Simulation summary

Task: estimate the DFT (PBE) result for monoclinic AgPS3(110) surface (C2/m) (11.3 Å thick layer).
Answer: ionization energy 5.75 eV

Q: What does DFT (PBEsol) give for trigonal In2CO(11-20) surface (P3m1) (3.7 Å thick layer)?
A: The ionization energy is 5.15 eV.

Task: estimate the HSE06@PBE result for tetragonal Tl2AlInSe4(100) surface (I-42m) (8.0 Å thick layer).
Answer: ionization energy 6.37 eV

Task: estimate the DFT (r2SCAN) result for orthorhombic ordered Ge0.5Si0.5O2(010) surface (Cmmm) (9.2 Å thick layer).
Answer: ionization energy 7.87 eV

Q: What does vdW-DF-cx give for a nanosheet of rhombohedral GeBi2Te4 (R-3m) (1-layer-thick film)?
A: The ionization energy is 5.21 eV.

Q: What does DFT (PBE) give for the (010) surface of lautite (CuAsS) (Pnma) (5.7 Å film)?
A: The ionization energy is 4.95 eV.

Q: What does RPBE give for rutile tin(IV) oxide(110) surface (13.5 Å thick layer)?
A: The ionization energy is 7.34 eV.
Experimentally, SnO2 (P42/mnm) has an ionisation energy of 8.6 eV.

Q: What does DFT (PBEsol) give for a nanosheet of SnGeSeO3?
A: The ionization energy is 6.71 eV.

Task: estimate the SCAN result for the (100) surface of AlVO4 (I-4m2) (7.4 Å film).
Answer: ionization energy 8.35 eV

Q: What does DFT (r2SCAN) give for tetragonal CdSiBi2(110) surface (I-42d) (4.6 Å thick layer)?
A: The ionization energy is 4.74 eV.

Task: estimate the HSE06@PBE result for trigonal ordered In0.5Al0.5N(11-20) surface (P3m1) (10.0 Å thick layer).
Answer: ionization energy 6.04 eV

Task: estimate the DFT (PBE) result for the (111) surface of vacancy-ordered double perovskite cesium hexaiodoplatinate(IV) (19.5 Å thick layer).
Answer: ionization energy 5.37 eV

Q: What does r²SCAN+D3(BJ) give for a nanosheet of 3R-gallium monoselenide (3 monolayers)?
A: The ionization energy is 5.57 eV.
Measurements on GaSe (P-6m2) find an ionisation energy of 5.4 eV (ultraviolet photoemission in ultrahigh vacuum).

Q: What does DFT (PBE) give for the (10-10) surface of K2PtF6 (P-3m1) (15.3 Å film)?
A: The ionization energy is 5.82 eV.

Task: estimate the DFT (PBEsol) result for tetragonal KCdSb(100) surface (P4/nmm) (9.6 Å thick layer).
Answer: ionization energy 3.22 eV

Q: What does HSE06@PBE give for the (10-10) surface of InGa5As6 (P31m) (6.1 Å film)?
A: The ionization energy is 5.73 eV.

Task: estimate the HSE06@PBE result for phenacite-type trigermanium tetranitride(0001) surface (4.7 Å thick layer).
Answer: ionization energy 6.94 eV

Q: What does DFT (PBE) give for trigonal CdSiCTe(11-20) surface (P3m1) (3.9 Å thick layer)?
A: The ionization energy is 5.05 eV.

Q: What does DFT (PBEsol) give for a sheet of MoSTe (remark: doubtful)?
A: The ionization energy is 5.43 eV.

Task: estimate the HSEsol result for monoclinic Ag3In2BiO6(010) surface (C2/m) (15.3 Å thick layer).
Answer: ionization energy 5.61 eV

Q: What does DFT (r2SCAN) give for the (0001) surface of rhombohedral Bi (R-3m) (3.9 Å film)?
A: The ionization energy is 4.83 eV.

Q: What does HSE06@PBE give for trigonal Mg2ZnO3(10-10) surface (P-3m1) (5.2 Å thick layer)?
A: The ionization energy is 6.92 eV.

Q: What does DFT (PBE) give for rhombohedral ordered PbS0.5Se0.5(11-20) surface (R-3m) (8.6 Å thick layer)?
A: The ionization energy is 4.75 eV.

Task: estimate the HSEsol result for rhombohedral CaMgS2(10-10) surface (R-3m) (4.5 Å thick layer).
Answer: ionization energy 5.70 eV